DFT results

La$_{2}$O$_{2}$Se (11-20) [P-3m1], 8.1 Å film by HSE06@PBE => ionization potential 4.71 eV
Nb2AsP [Imm2], neutral Nb vacancy (next to 4 As and 2 P), under +2% of biaxial strain in the (001) plane ({001} on the underlying tetragonal axes), 36-atom cell by DFT-r2SCAN => density of states within about 0.4 eV of the Fermi energy 0.396 states/eV per atom
PdNiBi$_{2}$ [P-3m1] by MACE-MPA-0 (machine-learned potential) => B$_{0}$ 80 GPa
Ca$_{2}$PbO$_{4}$ [Pbam] by MACE-MPA-0 (machine-learned potential) => average volume per atom 14.3 Å³ per atom [experiment: volume 13.73 Å³/atom (diffraction)]
KNaGe$_{7}$ [P3m1] by DFT-PBE => average volume per atom 22.5 Å³ per atom
FeNiB2 [Pmc21], (010) surface, 7.9 Å film by DFT-PBE (remark: doubtful) => electron work function 5.12 eV
MgMnSeTe [Pm], $\mathrm{Ga_{Mn}}$, 1 in 8 by RPBE (remark: doubtful: the moment doesn't fit the electron count, so bands are partly filled on this k-mesh) => computed E$_{LUMO}$ − E$_{HOMO}$ 0.000 eV
Au5CuSn6 [P-3m1] by SevenNet-l3i5 (machine-learned potential) => elastic stiffness c44 15.99 GPa, Hill-averaged Poisson ratio 0.401, isotropic aggregate V$_{P}$ 2.900 km s⁻¹, shear sound speed (polycrystalline) 1.181 km s⁻¹, θ$_{D}$ from the mean sound velocity 139.7 K
NaCuO$_{2}$ (100) [C2/m], 8.6 Å film by DFT-PBE => electron affinity 5.10 eV
Sc$_{3}$Sb$_{2}$AsSe$_{3}$Te$_{6}$, sheet by rSCAN (remark: doubtful: it includes the strain energy of another functional's geometry) => alloy formation energy referenced to the corresponding ScSbSeTe$_{2}$ and ScAsSeTe$_{2}$ sheets -2.924 meV atom⁻¹
Ga (0001) [R-3m], 6.1 Å film by DFT-PBEsol => density of states within about 0.2 eV of the Fermi energy 0.427 states/eV per atom
ordered Hf$_{0.25}$Zr$_{0.75}$C [Cmmm], $\mathrm{Ti_{Hf}}$, under -2.4% of biaxial strain in the (110) plane, 1 in 4 by DFT-PBEsol => density of states within about 0.4 eV of the Fermi energy 0.152 states/eV per atom
TiNb$_{2}$N$_{3}$ [Cmcm] by PET-OMat-S (machine-learned potential) => average volume per atom 10.5 Å³ per atom
Ti [Fm-3m] by DFT-PBEsol => average volume per atom 16.7 Å³ per atom [experiment: Ti (P63/mmc): volume 17.64 Å³/atom (diffraction)]
ordered Sr$_{0.5}$Ca$_{0.5}$F$_{2}$ [R-3m], $\mathrm{Ag_{Ca}}$, under -1.5% of biaxial strain in the (0001) plane ({111} on the underlying cubic axes), 1 in 4 by PBE0@PBE => computed widest band gap in the vicinity of the Fermi level 4.917 eV, computed E$_{LUMO}$ − E$_{HOMO}$ 3.261 eV, total spin magnetic moment of the cell 1 Bohr magnetons, largest atomic spin magnetic moment 0.577 Bohr magnetons
TiMoN [P3m1] by DFT-r2SCAN => density of states within about 0.2 eV of the Fermi energy 0.384 states/eV per atom, average v$_{F}$ 5.165 10⁵ m/s
B1 GaN (001), 12.7 Å film by DFT-PBEsol => electron affinity 4.57 eV [experiment: GaN (P63mc): electron affinity 4.11 eV]
Bi3Se4 [R-3m] by DFT (LDA) => average volume per atom 27.9 Å³ per atom [experiment: volume 29.67 Å³/atom (diffraction)]
LiInS$_{2}$, (11-20) film, about 8 Å thick (on the ordered crystal's own axes), with Te for the outermost S by HSE06@PBE => computed minimum direct band gap 2.856 eV
ThCr2Si2-type BaRu$_{2}$As$_{2}$, $\mathrm{Si_{As}}$, 6.25% Si by DFT-PBEsol => a 4.151 Å, c-axis length 11.96 Å, mean dopant–neighbour distance over the 4 closest atoms 2.332 Å, ΔV$_{atom}$/V$_{atom}$ -0.372 %
IrPt$_{2}$Ni$_{5}$Si$_{8}$ [Pm], $\mathrm{Pt_{Ni}}^{0}$ (site 2 of 5), 32-atom cell by DFT-PBEsol => density of states within about 0.4 eV of the Fermi energy 0.260 states/eV per atom
GeIn$_{2}$Te$_{4}$ [R-3m], sheet, 2 layers by DFT-r2SCAN => density of states within about 0.2 eV of the Fermi energy 0.185 states/eV per atom
CoB [Pnma] by AM05 (remark: doubtful) => density of states within about 0.2 eV of the Fermi energy 0.180 states/eV per atom
LaCo$_{2}$Ge [R-3m] by DFT (LDA) => lowest zone-center optical phonon frequency (negative if imaginary) 80.28 1/cm